First-principles data

When unstrained AlSb (F-43m) is measured, the smallest direct gap is 2.22 eV (300 K). Within GLLB-SC, wurtzite aluminium antimonide (P6<sub>3</sub>mc, No. 186) ((11-20)-plane biaxial strain: -0.5%) is found to have a calculated lowest direct bandgap of 1.768 eV.
LaFe<sub>2</sub>P<sub>2</sub> (I4/mmm, No. 139) (+1.6% (001) biaxial strain, out-of-plane dimension fixed) was studied in r2SCAN, where its near-Fermi-level density of states (DOS, window half-width ≈ 0.2 eV) equals 0.676 states/eV per atom.
Within WC, TaTi<sub>2</sub>C<sub>2</sub>Si (P-6m2, No. 187) is found to have a near-Fermi-level density of states (DOS, window half-width ≈ 0.4 eV) of 0.366 states/eV per atom.
MgZn<sub>4</sub>SnO<sub>6</sub> (P3m1, No. 156) was studied in MACE-MPA-0 (machine-learned potential) (remark: without LO-TO splitting), where its highest Γ-point phonon frequency equals 545 cm-1.
Within LDA, LaYRh6Sn4 (P6/mmm) (remark: doubtful) is found to have a near-Fermi-level density of states (DOS, window half-width ≈ 0.4 eV) of 0.383 states/eV per atom.
MoNbS2Se2 (P3m1) was studied in r²SCAN+D3(BJ)-ATM, where its calculated band-gap energy equals 0.00 eV.
Within PBEsol, Sr<sub>2</sub>CaF<sub>6</sub> (Immm, No. 71) (+3.6% (001) biaxial strain, out-of-plane dimension fixed) is found to have a calculated lowest direct bandgap of 6.692 eV.
ordered Hf<sub>0.25</sub>Zr<sub>0.75</sub>Si<sub>2</sub> (C222, No. 21) (at the lattice parameters of HfTi<sub>3</sub>Si<sub>8</sub>) was studied in vdW-DF-cx, where its near-Fermi-level density of states (DOS, window half-width ≈ 0.4 eV) equals 0.311 states/eV per atom.
Within PBE+D3(BJ), CuSnO<sub>2</sub> (P4mm, No. 99) is found to have an a of 3.859 Å, a crystal density of 5.885 g cm⁻³, an avg. NN distance r<sub>NN</sub> of 2.035 Å, a shortest center-to-vertex distance in the Cu coordination polyhedron of 1.962 Å and a longest Cu bond length in the first coordination shell of 1.962 Å.
When unstrained SrTiO3 (perovskite, Pm-3m) is measured, the electronic permittivity is 5.2. Within LDA, tausonite (strontium titanium oxide) ((001)-plane biaxial strain: -1.6%) is found to have a lowest zone-center optical phonon frequency (negative if imaginary) of -119.7 cm-1 and an orientationally averaged electronic relative permittivity ε<sub>r</sub>,∞ of 6.356.
Nb<sub>3</sub>Mo<sub>3</sub>CuAl (R3, No. 146) ([11-20]–[0001] shear strain: +2.4%) was studied in PBEsol, where its avg. NN distance r<sub>NN</sub> equals 2.552 Å, its shortest center-to-vertex distance in the Mo coordination polyhedron equals 2.464 Å and its longest Mo bond length in the first coordination shell equals 3.141 Å.
Within PBE, Li<sub>4</sub>PCl (R-3m, No. 166) is found to have a calculated band-gap energy of 0.80 eV.
Within PBEsol, Mg<sub>2</sub>TiGeO<sub>6</sub> (R3, No. 146) is found to have a calculated band-gap energy of 3.25 eV.
Within rigid-ion Morse (force field), MgZnO2 (R3m) (+2% biaxial strain in the (10-10) plane) is found to have a strain energy per atom of 4.719 meV/atom and a mean in-plane stress σ<sub>∥</sub> (positive = tensile) of 3.182 GPa.
Within GLLB-SC, Ba<sub>3</sub>TiO<sub>5</sub> (I4/mcm, No. 140) ((110)-plane biaxial strain: +1%) (remark: doubtful) is found to have a harmonic mean of the directional hole effective masses of 1.297 m_e.
Measurements on Sb2Se3 (Pnma) find a formation enthalpy of -0.265 eV per atom (at 298.15 K, by direct synthesis calorimetry). rhombohedral Sb2Se3 (R-3m) was studied in PBE+D3(BJ), where its formation energy equals -0.27 eV atom⁻¹.
Within rev-vdW-DF2, SnMgO<sub>2</sub> (P4/nmm, No. 129) is found to have a calculated band-gap energy of 1.92 eV.
Y<sub>4</sub>Pd<sub>4</sub>GaBi (P4/m, No. 83) was studied in PET-OMAD-S (machine-learned potential), where its VRH shear modulus G equals 31.27 GPa, its VRH-averaged elastic modulus E equals 83.80 GPa, its elastic stiffness c11 equals 122.2 GPa, its elastic stiffness c12 equals 67.83 GPa, its elastic stiffness c13 equals 72.01 GPa and its elastic stiffness c33 equals 117.1 GPa.
HfZrSSe<sub>3</sub> (P3m1, No. 156) was studied in GW (G0W0 from PBE), where its calculated lowest direct bandgap equals 1.672 eV.
Pb<sub>2</sub>SnTiO<sub>6</sub> (Pmm2, No. 25) was studied in PBE, where its lowest zone-center optical phonon frequency (negative if imaginary) equals 46.83 cm-1 and its orientationally averaged electronic relative permittivity ε<sub>r</sub>,∞ equals 5.744.
NbTiGe<sub>2</sub>Si<sub>2</sub> (F222, No. 22) was studied in PBE, where its formation energy equals -0.45 eV atom⁻¹.
Within MS2, TiGeO4 (P-4m2) is found to have a calculated band-gap energy of 2.24 eV.
PbGe<sub>2</sub> (P-6m2, No. 187) (at the lattice parameters of SnGe<sub>2</sub>) was studied in AM05, where its near-Fermi-level density of states (DOS, window half-width ≈ 0.4 eV) equals 0.197 states/eV per atom.
Within PBEsol, BaAg<sub>2</sub>SnSe<sub>4</sub> (I222, No. 23) (uniaxially strained by +3% along [001], zero transverse strain) (remark: doubtful: the gap is so narrow that the bands may be crossed or inverted) is found to have a calculated lowest direct bandgap of 0.129 eV.
Within PBE, RbAgIn<sub>2</sub>Br<sub>8</sub> (P-1, No. 2) is found to have a V/N of 33.8 A^3/atom.
NiAuSn<sub>8</sub> (C222, No. 21) (+2.4% (100) biaxial strain, out-of-plane dimension fixed) was studied in PBEsol, where its avg. NN distance r<sub>NN</sub> equals 2.741 Å, its shortest center-to-vertex distance in the Ni coordination polyhedron equals 2.710 Å and its longest Ni bond length in the first coordination shell equals 2.740 Å.
MgZn<sub>2</sub>O<sub>3</sub> (P3m1, No. 156) ((0001)-plane biaxial strain: -2.4%) was studied in PBEsol, where its electron effective mass equals 0.23 m_e.
Experimentally, Fe4N (Pm-3m) has a formation enthalpy of -10.9 kJ/mol (298 K). tetrairon mononitride (Pm-3m, No. 221) was studied in PBEsol, where its formation energy equals -0.10 eV atom⁻¹.
Within LDA, H<sub>2</sub>TaNbO<sub>6</sub> (R3, No. 146) (remark: doubtful: it includes the strain energy of another functional's geometry) is found to have a formation energy of -2.33 eV atom⁻¹.
Experimentally, unstrained MgO (periclase, Fm-3m) has a density of 3.56 g/cm³ (listed as specific gravity). wurtzite magnesium monoxide (-0.8% uniaxial deformation along [11-20]) was studied in PBEsol, where its a equals 3.298 Å, its c equals 5.044 Å, its crystal density equals 2.831 g cm⁻³, its avg. NN distance r<sub>NN</sub> equals 1.972 Å, its shortest center-to-vertex distance in the O coordination polyhedron equals 1.972 Å and its longest O bond length in the first coordination shell equals 1.990 Å.
Within PBE, Sc4In2AlN7 (R3m) (+0.75% uniaxial strain along [0001]) is found to have a strain energy per atom of 0.678 meV/atom and a tension-positive uniaxial stress of 2.701 GPa.
Within PBEsol, ZrO2 (P42/nmc) (+2% uniaxial strain along [110], other dimensions held) is found to have an avg. NN distance r<sub>NN</sub> of 2.084 Å, a shortest center-to-vertex distance in the O coordination polyhedron of 2.084 Å and a longest O bond length in the first coordination shell of 2.084 Å.